- Cd2BiI, sheet: DFT-HSE06 (remark: doubtful) IP 4.17 eV
- 2H-aluminium phosphide: BLYP lowest zone-center optical phonon frequency (negative if imaginary) 113.5 1/cm
- In8SnSiO16 (P-1, triclinic), external pressure of 6 GPa: DFT-PBEsol (remark: doubtful) hole effective mass (harmonic mean over directions) 7.869 m_e
- cubic perovskite BZO, +3% equibiaxial strain in (001), other strain components zero: DFT-PBE calculated band gap 2.89 eV [experiment: unstrained BaZrO3 (perovskite, Pm-3m): band gap 5.0 eV (powder, optical spectroscopy)]